crystal	symmetry	case	theory	remark	result	measured
Fe	Fmmm	substitutional Ru, -1.2% biaxial strain in the (110) plane, 1/32 doping	DFT (PBE)	-	lattice parameter a 3.380 angstrom; cell parameter along the b axis 3.499 angstrom; length of lattice vector c 3.636 angstrom; ⟨d⟩ from the doped site to its 12 NNs 2.514 angstrom; change in cell volume per atom 1.072 %	-
ordered Bi$_{3}$SbSe$_{0.5}$S$_{0.5}$Te$_{5}$	P1, triclinic	-	PBE+D3(BJ)	-	average bond length from S to its 3 closest atoms 2.779 angstrom	-
rutile SnO2	P42/mnm	-	SevenNet-l3i5 (machine-learned potential)	-	atomic volume 12.6 Å³ per atom	volume 11.92 Å³/atom (diffraction)
Fe$_{2}$Co (110) surface	Cmme	4.6 Å thick	MEAM (force field)	doubtful	surface formation energy 2.17 J m⁻²	-
HfTi$_{4}$N$_{5}$	R-3m	neutral antisite Ti on the Hf sublattice, 40-atom supercell, referenced to the pure elements	DFT (PBEsol)	-	E$_{form}$ -0.28 eV	-
perovskite caesium cadmium fluoride	-	substitutional indium on the cadmium site, substitution level 1/8	DFT (PBE)	-	ΔE$_{sub}$ 0.38 eV	-
CdZnSe$_{2}$	P3m1	-	HSE06@PBE	-	computed minimum vertical band gap 1.554 eV	CdZnSe2 (alloy, F-43m): band gap 2.1 eV (experimental value quoted from Adachi's 2009 compilation)
zinc-blende InP	F-43m	(110) surface, 16.8 Å film	PET-OMat-S (machine-learned potential)	-	surface formation energy 0.58 J m⁻²	surface energy 0.86 J/m² (single crystal, (110) face, indentation bend fracture)
W$_{3}$GeSi$_{5}$ (010) surface	Fmm2	6.9 Å thick	DFT (PBE)	-	computed band gap E$_{g}$ 0.00 eV	-
MnFeTa$_{2}$O$_{8}$	Cm	-	LAK	-	net spin moment 0.73 Bohr magnetons per atom	-
Bi$_{4}$AsTe$_{4}$I (010) surface	C2/m	8.7 Å thick	DFT (PBE)	-	CBM depth below vacuum 4.53 eV	-
MgCd$_{2}$PAs (11-20) surface	P3m1	6.3 Å thick	HSE06@PBE	-	computed minimum vertical band gap 0.584 eV	-
WMo (001) surface	Imma	9.0 Å thick	DFT (PBE)	-	mean nearest-neighbour distance 2.676 angstrom; distance between the top and bottom atomic planes of the slab 6.630 angstrom; minimum nearest-neighbour distance 2.658 angstrom	-
β-GaS	P63/mmc	under +1% of biaxial strain in the (0001) plane	AM05	-	computed widest DOS gap near the Fermi level E$_{F}$ 1.335 eV; computed energy separation between the highest filled and lowest empty states 1.335 eV	unstrained GaS (P63/mmc): band gap 2.5 eV
β-Sn3N4	P63/m	(0001) surface, 3.4 Å film	HSE06 hybrid DFT	-	computed band gap E$_{g}$ 2.29 eV	bulk Sn3N4 (γ, spinel, Fd-3m): band gap 1.55 eV
ZrRuNiSi$_{2}$	I-4m2	neutral Ru vacancy, 25-atom supercell, referenced to the pure elements	r2SCAN meta-GGA	-	E$_{form}$ 1.43 eV	-